Calculated properties

DFT (LDA) predicts that tetragonal V3Se2 [I4/mmm, No. 139] (in the V3Te2 lattice) has a density of states N(E) averaged over approximately EF ± 0.2 eV of 0.835 states/eV per atom.
PBEsol+DMFT gives tetragonal Co2NiAl [P4/mmm, No. 123] a long-time d-shell moment in the paramagnet (maximum over sites) of 0.837 μB, a largest equal-time local magnetic moment of any d shell of 1.582 μB and a ratio of the quasiparticle effective mass to the band mass of 2.287.
hybrid DFT (HSE06) gives tetragonal Mg3Zn2Se5 [I-4m2, No. 119] an E_f of -1.19 eV atom⁻¹.
DFT (LDA) gives ScN [P42/mnm] a cell volume per atom of 14.0 Å³ per atom. In experiments on ScN (Fm-3m), the volume is 11.46 Å³/atom (diffraction).
DFT (r2SCAN) gives tetragonal CaFePtSi2 [I-4m2, No. 119] a lowest zone-center optical phonon frequency (negative if imaginary) of 167.8 cm-1.
vdW-DF2 predicts that cubic KSrP [F-43m, No. 216] (remark: without LO-TO splitting) has a maximum zone-center phonon frequency (no LO-TO splitting) of 184 cm-1.
DFT-PBEsol gives cubic bismuth monotelluride (BiTe) [Fm-3m, No. 225] (remark: without LO-TO splitting) a maximum zone-center phonon frequency (no LO-TO splitting) of 101 cm-1. Experiment gives BiTe (P-3m1) a highest zone-centre phonon of 128 cm⁻¹ (film, Raman at room temperature).
DFT-PBEsol predicts that tetragonal HfPdNi2Ge2 [P4mm, No. 99] (remark: without LO-TO splitting) has a maximum zone-center phonon frequency (no LO-TO splitting) of 274 cm-1.
HSE06+D3(BJ) predicts that hexagonal mercuric oxide has a cell volume per atom of 16.3 Å³ per atom. Measurements on HgO (Imm2) find a volume of 16.13 Å³/atom (diffraction).
MACE-MPA-0 (machine-learned potential) gives tetragonal K2RuO2Cl4 [I4/mmm, No. 139] (remark: without LO-TO splitting) a maximum zone-center phonon frequency (no LO-TO splitting) of 912 cm-1.
DFT (r2SCAN) predicts that cubic Au3AsSe4 [P-43m, No. 215] (remark: without LO-TO splitting) has a maximum zone-center phonon frequency (no LO-TO splitting) of 183 cm-1.
LDA (VWN) gives hexagonal NiSn [P6_3/mmc, No. 194] (ε_[0001] = +0.75%, uniaxial) a density of states N(E) averaged over approximately EF ± 0.2 eV of 0.535 states/eV per atom and an avg. Fermi velocity vF of 6.879 10⁵ m/s.
DFT (r2SCAN) predicts that trigonal magnesium orthosilicate (Mg2SiO4) [P-3m1, No. 164] (biaxially strained by +1% in the (0001) plane) has a lattice parameter a of 5.998 Å, a lattice parameter c of 4.760 Å, a D_calc of 3.150 g/cm^3, an average nearest-neighbor distance ⟨dNN⟩ of 1.772 Å, a shortest O–neighbor distance in the first coordination shell of 1.615 Å and a d_max from O to its first coordination shell of 1.656 Å. In the lab, unstrained Mg2SiO4 (olivine, Pnma) shows a density of 3.22 g/cm³.
vdW-DF-cx predicts that orthorhombic Al4GaN5 [Immm, No. 71] (biaxially strained by -2.4% in the (001) plane) has a computed min. direct gap of 3.276 eV.
DFT (r2SCAN) gives CaPbTi2O6 [Pmm2] (remark: without LO-TO splitting) a maximum zone-center phonon frequency (no LO-TO splitting) of 768 cm-1.
DFT-PBEsol gives SrSn3Se4 [Cmmm] (remark: without LO-TO splitting) a maximum zone-center phonon frequency (no LO-TO splitting) of 153 cm-1.